DFT results

InB₂N₃ in R3̄c
functional: rev-vdW-DF2
density ρ: 4.456 g cm⁻³
avg. NN distance rNN: 1.568 angstrom
cell length a: 4.903 angstrom
c: 19.17 angstrom
average of the 3 shortest interatomic distances from the In site: 2.039 angstrom

Hf₃V₂Ru₂In₄ in Pbam
functional: GGA-PBE
volume: 18.8 A^3/atom

AgCrSe₂ in R3m, +3% biaxial strain in the (11-20) plane
functional: PBE+U
net spin moment: 0.75 Bohr magnetons per atom
experiment: unstrained AgCrSe2 (hexagonal delafossite-type, polar R3m): saturation moment per atom 0.7 μB (single crystal, in a saturating field, pulsed-field magnetization)

CoNiCu in I4mm, +1% uniaxial strain along [110]
functional: GGA-PBEsol
volume: 10.7 A^3/atom

K₂PdC₂ in P3̄m1, -1.2% uniaxial strain along [0001]
functional: PET-MAD-S 1.6 (machine-learned potential)
strain energy: 3.107 meV per atom
longitudinal stress in uniaxial tension (+) or compression (−): -3.441 GPa

ordered NiSi₀.₂₅Ge₀.₇₅ in Pmn2₁, -3% uniaxial strain along [001]
functional: WC
density of states N(E) averaged over approximately EF ± 0.4 eV: 0.288 states/eV per atom

wurtzite MgO in P63mc, -3% biaxial strain in the (11-20) plane
functional: GGA-PBE
theoretical minimum direct band gap: 3.484 eV
experiment: unstrained MgO (rock-salt, Fm-3m): band gap 7.8 eV (approximate)

ordered W₀.₈₇₅Mo₀.₁₂₅ in P4̄m2
functional: GGA-PBEsol
enthalpy of formation: 0.09 eV/atom

CaMgNH in I4̄m2
functional: WC
conduction-band effective mass: 0.41 m0

YFe9Sn4 in I4/mcm
functional: GGA-PBE
largest local spin magnetic moment μ_spin: 2.420 μB

SrMn₂As₂ in P3̄m1, +2% biaxial strain in the (0001) plane
functional: LDA (VWN)
remark: not the ground state
density of states N(E) averaged over approximately EF ± 0.2 eV: 0.851 states/eV per atom
spin polarization ratio near the Fermi energy: -19.78 %
largest local spin magnetic moment μ_spin: 2.354 μB
experiment: unstrained SrMn2As2 (trigonal CaAl2Si2-type, P-3m1): ordered moment 3.6 μB (for Mn, neutron diffraction)

Tl₃VSe₄ in I4̄3m
functional: revTPSS
volume: 29.0 A^3/atom

K₂ReI₆ in Fm3̄m
functional: r²SCAN
remark: not the ground state
theoretical energy band gap: 1.25 eV

Mo₃N₂ in R3m
functional: PET-OMat-S (machine-learned potential)
bulk modulus K: 297 GPa

HfTa₄C₅ in Immm, +1% uniaxial strain along [001]
functional: r²SCAN
longest C–X distance (X = first-shell neighbor): 2.283 angstrom
average transverse strain: -0.231 %

Nb₅N₆ in P6₃/mcm, -2% biaxial strain in the (11-20) plane
functional: GGA-PBEsol
volume: 10.6 A^3/atom
experiment: unstrained Nb5N6 (P63/mcm): volume 11.02 Å³/atom (diffraction)

CaCu₂Si₂ in I4/mmm, at 6 GPa
functional: LDA
density of states N(E) averaged over approximately EF ± 0.2 eV: 0.290 states/eV per atom

cubic BaTiO₃ in Pm3̄m
functional: WC
theoretical energy band gap: 1.72 eV
experiment: band gap 3.41 eV (thermal gap from high-temperature equilibrium conductivity (above 600 C), conductivity minimum vs PO2)

Ni₃Al in Fm3̄m, at 12 GPa
functional: MACE-MPA-0 (machine-learned potential)
volume: 10.7 A^3/atom

ordered Si₁.₅Ge₀.₅C in Cc, +2.4% biaxial strain in the (001) plane
functional: r²SCAN
cell length a: 5.948 angstrom
lattice parameter b: 10.33 angstrom
c: 5.723 angstrom
density ρ: 3.619 g cm⁻³
avg. NN distance rNN: 2.004 angstrom
shortest bond length from Si to its first coordination sphere: 1.943 angstrom

PbCdSeTe in R3m, -0.8% uniaxial strain along [0001]
functional: r²SCAN
average transverse strain: 0.262 %

Cd₂V₃O₈ in C2/m
functional: r²SCAN
largest local spin magnetic moment μ_spin: 1.040 μB

ScSbSeTe₂ in P2₁/m
functional: r2SCAN+D3(BJ)
shortest bond length from Sc to its first coordination sphere: 2.657 angstrom
longest Sc–X distance (X = first-shell neighbor): 3.056 angstrom

AuIn₃ in P6₃/mmc
functional: r²SCAN
enthalpy of formation: -0.05 eV/atom

GdTaP2Cl2 in R-3m
functional: LDA+U
largest local spin magnetic moment μ_spin: 6.889 μB

HfWTi₂O₈ in C222
functional: TPSS
density of states N(E) averaged over approximately EF ± 0.4 eV: 0.434 states/eV per atom
spin polarization ratio near the Fermi energy: 63.06 %
largest local spin magnetic moment μ_spin: 0.718 μB

Li2TaNbO6 in R3
functional: PET-OMAD-S (machine-learned potential)
volume: 10.5 A^3/atom

TiPt₃Si₄ in Pm, at 3 GPa
functional: GGA-PBE
longest Pt–X distance (X = first-shell neighbor): 3.043 angstrom
dilatation ΔV/V: -1.862 %

ordered Cs₀.₅Rb₀.₅GeCl₃ in Pm, +0.8% uniaxial strain along [100]
functional: GGA-PBEsol
strain energy: -0.031 meV per atom
longitudinal stress in uniaxial tension (+) or compression (−): 0.117 GPa

Mg₃STe₂ in I4̄m2
functional: LDA
theoretical minimum direct band gap: 1.843 eV

ordered HgS₀.₅Se₀.₅ in R3m
functional: PET-OMat-S (machine-learned potential)
enthalpy of formation: -0.15 eV/atom

ordered Mg₀.₅Zn₀.₅Se in Cm
functional: GGA-PBEsol
conduction-band effective mass: 0.14 m0